Simulation summary

We ran PBEsol on TiMoC in P3m1 and found that its density of states within about 0.2 eV of the Fermi level is 0.631 states/eV per atom and its mean Fermi velocity is 2.016 10⁵ m/s.
When c-zirconia is calculated with PBEsol, the Poisson's ratio (Hill average) is 0.311, the longitudinal speed of sound in a polycrystal is 7.989 km/s, the transverse speed of sound in a polycrystal is 4.187 km/s and the elastic Debye temperature is 630.0 K. In experiments on it, the Poisson's ratio is 0.31 (cubic, 298 K). In experiments on ZrO2 (phase not stated), the longitudinal speed of sound is 7020 m/s (ceramic, sample density 5.70 g/cm3) and the transverse speed of sound is 3660 m/s (ceramic, sample density 5.70 g/cm3).
When CoNiCu in I4mm (-1% biaxial strain in the (100) plane) is calculated with PBEsol, the volume is 10.6 Å³ per atom.
We ran PET-MAD-S 1.6 (machine-learned potential) on TiTaAl₂ in No. 38 and found that its bulk modulus is 125 GPa.
We ran PET-OMat-S+D3(BJ) (machine-learned potential) on CdHgCl2Br2 in P21/m (+1.6% uniaxial strain along [010]) (remark: doubtful: this method may have relaxed the cell to another structure than the given one) and found that its energy relative to the unstrained cell is -4.189 meV/atom and its uniaxial stress, positive in tension is 0.113 GPa.
When Sc₂Ge₂Te₅ in No. 164 is calculated with rev-vdW-DF2, the volume is 28.5 Å³ per atom.
When Fe₂AgCo in No. 65 (on the lattice of Fe2RhCo) is calculated with PBE, the density of states within about 0.2 eV of the Fermi level is 0.702 states/eV per atom, the spin polarisation near the Fermi level is -56.03 % and the largest spin moment on one atom is 2.680 μB.
We ran r2SCAN on L10 NiFe (+3% biaxial strain in the (110) plane) and found that its density of states within about 0.2 eV of the Fermi level is 0.554 states/eV per atom, its mean Fermi velocity is 5.511 10⁵ m/s, its spin polarisation near the Fermi level is -52.92 % and its largest spin moment on one atom is 2.875 μB. In experiments on unstrained NiFe (alloy, Fm-3m), the ordered moment is 2.6 μB (for Fe, neutron diffuse scattering).